| compound | symmetry | system | method | remark | result | measured |
|---|---|---|---|---|---|---|
| C14 ZrOs2 | - | P = 1.5 GPa | r2SCAN | - | density of states within about 0.4 eV of the Fermi level 0.845 states/eV per atom | - |
| hexagonal Hf5Ga3 intermetallic | P63/mcm | (0001)-plane biaxial strain: +2.4%, cell clamped out of plane | PBEsol | - | density of states within about 0.4 eV of the Fermi level 0.752 states/eV per atom; energy relative to the unstrained cell 21.28 meV/atom; mean in-plane stress, positive in tension 7.268 GPa | - |
| orthorhombic TaW3O8 (tantalum tungsten oxide) | Pmmm | biaxially strained by -0.75% in the (100) plane | PBE | - | density of states within about 0.4 eV of the Fermi level 0.401 states/eV per atom; energy relative to the unstrained cell 2.585 meV/atom; mean in-plane stress, positive in tension -4.417 GPa | - |
| ThCr2Si2-type LaCo2P2 | - | magnetic ordering: ferromagnetic | PBE | - | density of states within about 0.4 eV of the Fermi level 0.709 states/eV per atom; spin polarisation near the Fermi level 18.92 %; largest spin moment on one atom 0.551 μB | LaCo2P2 (tetragonal ThCr2Si2-type, I4/mmm): ordered moment = 0.44 μB (for Co, neutron powder diffraction) |
| In2Al4N5Sb | P3m1 | at 3 GPa | LDA | - | density of states within about 0.4 eV of the Fermi level 0.114 states/eV per atom | - |
| Ru3NiSi8 | Cmmm | - | r2SCAN | - | density of states within about 0.4 eV of the Fermi level 0.437 states/eV per atom | - |
| SrO2 | I41/amd | - | revPBE | doubtful | density of states within about 0.4 eV of the Fermi level 0.526 states/eV per atom | - |
| trigonal Ta2HfNbCo6Al2 | P3m1 | - | r2SCAN | - | density of states within about 0.4 eV of the Fermi level 1.092 states/eV per atom | - |
| monoclinic PbPt3S4Se4 | P2/m | - | rVV10 | - | density of states within about 0.4 eV of the Fermi level 0.253 states/eV per atom | - |
| orthorhombic Pt3PdSi2 (platinum palladium silicide) | Amm2 | - | PBEsol | - | density of states within about 0.4 eV of the Fermi level 0.185 states/eV per atom | - |
| orthorhombic Ag11CuSn4 intermetallic | Amm2 | biaxially strained by +2.4% in the (001) plane | PBEsol | - | density of states within about 0.4 eV of the Fermi level 0.266 states/eV per atom; energy relative to the unstrained cell 6.524 meV/atom; mean in-plane stress, positive in tension 2.401 GPa | - |
| W3MoGeSi7 | I4mm | - | PBEsol | - | density of states within about 0.4 eV of the Fermi level 0.140 states/eV per atom | - |